Computed values

Compound & Space group & Case & Theory & Remark & Result & experiment \\
\hline
ZnAuGe2 & Pmn21 & (100) surface, 8.0 Å film & DFT (PBE) & - & work function 4.56 eV & - \\
(010)-oriented orthorhombic SnSi$_{2}$ surface & Imm2 & 6.1-Å-thick slab passivated with hydrogen & BLYP & - & calculated smallest direct gap 1.198 eV & - \\
monoclinic WSSe & Cm & - & SevenNet-0+D3(BJ) (machine-learned potential) & - & volume 18.8 Å³ per atom & - \\
(10$\bar{1}$0)-oriented hexagonal LaY surface & P6$_{3}$/mmc & 9.6 Å thick film & DFT (PBEsol) & - & work function 3.28 eV & - \\
trigonal Pt$_{3}$S$_{2}$Se$_{4}$ & P$\bar{3}$m1 & neutral Va$_{\mathrm{Se}}$ (site 2 of 2), 36 atoms per supercell & PBE+D3(BJ) & - & mean outward shift of the defect site's first shell of neighbours -0.024 Å; largest shift of a host atom 0.071 Å & - \\
monoclinic Y$_{2}$Sc$_{2}$InN$_{5}$ & C2/m & - & PET-OMat-S+D3(BJ) (machine-learned potential) & - & lowest optical phonon at the zone centre (negative if imaginary) 119.7 cm⁻¹ & - \\
monoclinic HSnPO$_{3}$ & Cc & - & TPSS & - & calculated smallest direct gap 3.679 eV & - \\
tetragonal Ti$_{2}$NbN$_{3}$ & I4/mmm & - & PET-OMAD-S (machine-learned potential) & - & elastic constant C44 103.2 GPa & - \\
monoclinic SnSi$_{2}$N$_{4}$ & P2$_{1}$/m & - & HSE06@PBE & - & calculated smallest direct gap 3.779 eV & - \\
cubic K$_{2}$SiF$_{6}$ & - & neutral Va$_{\mathrm{F}}$, 36 atoms per supercell & DFT (PBEsol) & - & mean outward shift of the defect site's first shell of neighbours -0.059 Å; largest shift of a host atom 0.060 Å & - \\
cubic SrTiO$_{3}$ & - & - & revPBE & - & calculated band gap 1.83 eV & band gap = 3.25 eV (perovskite, ellipsometry) \\
rhombohedral Bi2Se3 & R-3m & sheet, 2 layers & PBE+D3(BJ) & - & ionization potential 5.55 eV & - \\
orthorhombic ordered AlP$_{0.75}$As$_{0.25}$ & Amm2 & - & DFT (PBEsol) & - & density 2.711 g/cm³; mean distance to the nearest neighbour 2.382 Å; lattice constant a 3.911 Å; lattice constant b 7.818 Å; lattice constant c 11.05 Å; mean distance from Al to its 4 nearest neighbours 2.394 Å & - \\
(10$\bar{1}$0)-oriented hexagonal PtTe surface & P6$_{3}$/mmc & 11.0 Å thick film & DFT (PBEsol) & - & surface energy 0.51 J/m² & - \\
(11$\bar{2}$0)-oriented rhombohedral GaAlO$_{3}$ surface & R3c & 9.9 Å thick film & PBEsol+D3 & - & electron affinity 5.01 eV & - \\
Sc2Te3 & R-3m & neutral Sc vacancy, 35-atom cell & DFT-LDA & doubtful: the moment doesn't fit the electron count, so bands are partly filled on this k-mesh & net spin moment of the cell 0.653 μB; largest spin moment on one atom 0.156 μB & - \\
YBr3 & C2/m & sheet, 3 layers & r2SCAN+rVV10 & - & electron affinity 3.51 eV & - \\
rhombohedral Sc$_{4}$Y$_{2}$O$_{9}$ & R3 & N$_{\mathrm{O}}$ (site 3 of 5), dopant: N, 11.1% & PBE0 & - & calculated gap between filled and empty levels 3.332 eV; net spin moment of the cell 1 μB; largest spin moment on one atom 0.661 μB & - \\
(100)-oriented orthorhombic RuB$_{2}$ surface & - & 5.7 Å thick film & PW91 & doubtful: it includes the strain energy of another functional's geometry & surface energy 2.51 J/m² & - \\
monoclinic ordered Hf$_{0.25}$Zr$_{0.75}$N & C2/m & neutral Va$_{\mathrm{Hf}}$, 32 atoms per supercell & DFT (PBEsol) & - & density of states within about 0.4 eV of the Fermi level 0.266 states/eV per atom & - \\
orthorhombic Sr2Si & Pnma & (010) surface, 5.2 Å film & DFT (PBEsol) & - & ionization potential 0.55 eV & - \\
cubic BN & - & - & DFT (PBEsol) & - & energy of formation -1.39 eV per atom & formation enthalpy = -266.1 kJ/mol (cubic (c-BN), 298 K) \\
α-Al & - & - & DFT (PBEsol) & - & lattice constant a 4.015 Å & a = 4.05 Å (fcc, 298 K, X-ray diffraction) \\
orthorhombic Cu$_{3}$Al$_{5}$ & Pmm2 & - & DFT (PBE) & - & density of states within about 0.4 eV of the Fermi level 0.334 states/eV per atom & - \\